1. FeRh3 [P63/mmc]: r²SCAN volume 13.5 Å³/atom
2. ZrGeO4 [I41/amd]: GGA-PBEsol volume 11.7 Å³/atom; vs expt.: ZrGeO4 (I41/a): volume = 10.41 Å³/atom (diffraction)
3. TiNa2O3 [C2/m]: HSE volume 11.2 Å³/atom
4. MoH2 [P63mc]: r²SCAN volume 7.0 Å³/atom